First-principles data

Crystal, Symmetry, Case, Theory, Remark, Result, measured
Ga5P3As2, Imm2, "(100) surface, 3.9 Å film", HSE06, -, ionization potential 5.92 eV, -
Cu5Al4, I4/mmm, -, EAM (force field), -, lowest optical phonon at the zone centre (negative if imaginary) 133.8 cm⁻¹, -
Hf2CoN2, I4/mmm, "(001) surface, 5.8 Å film", HSE06, doubtful, spin polarisation near the Fermi level 85.66 %, -
Sc3Ru2Co, "Cmmm, orthorhombic", -, LDA, doubtful: it includes the strain energy of another functional's geometry, energy of formation -0.47 eV per atom, -
MgAu6Ge, P4/mmm, "As substituting for Ge, 1 in 4", r²SCAN, "doubtful: the k-mesh, or the interpolation on it, may be too coarse", lattice constant a 4.101 Å; lattice constant c 8.373 Å, -
ordered Cd0.25Zn0.75S, "P-4m2, tetragonal", "point defect As_S (next to 2 Cd and 2 Zn), 25% As", HSE06, -, calculated widest gap near the Fermi level 0.547 eV; calculated gap between filled and empty levels 0.000 eV, "Cd0.25Zn0.75S (alloy, P63mc): band gap 3.2 eV (film, optical absorption)"
(110) MnCu2Ga surface, "Fm-3m, cubic", 6.2 Å film, r²SCAN, doubtful: it includes the strain energy of another functional's geometry, surface energy 1.35 J/m², -
(100) ScNi2B2C surface, "I4/mmm, tetragonal", 10.0 Å film, r2SCAN+rVV10, -, density of states within about 0.2 eV of the Fermi level 0.475 states/eV per atom, -
ordered InP0.125As0.875, "Pm, monoclinic", "point defect P_As^{0} (site 2 of 7), 32-atom cell", HSE06, -, calculated widest gap near the Fermi level 0.534 eV; calculated gap between filled and empty levels 0.534 eV, -
Mg5Zn, "R32, rhombohedral", "point defect Mg_Zn^{0}, 48-atom cell, Zn-rich", r²SCAN, -, defect formation energy 0.01 eV, -
BiSO, I4/mmm, "(100) surface, 3.9 Å film", r²SCAN, -, calculated band gap 2.04 eV, -
LiAg3Bi4Zr2O8Se4, "C222, orthorhombic", -, HSE06, -, calculated band gap 1.49 eV, -
In2BiTe, "Cmcm, orthorhombic", -, PBEsol, -, energy of formation -0.08 eV per atom, -
delafossite CuAlO2, "R-3m, rhombohedral", -, rigid-ion Morse (force field), -, volume 9.8 Å³ per atom, volume 10.04 Å³/atom (diffraction)
PdNF, "P-1, triclinic", "point defect Va_Pd^{0}, 36-atom cell, from the pure elements", WC, doubtful: it includes the strain energy of another functional's geometry, defect formation energy 0.74 eV, -
Ge2ZrF8, C2/m, "sheet, 1 layer", LDA, doubtful: it includes the strain energy of another functional's geometry, energy of formation -2.97 eV per atom, -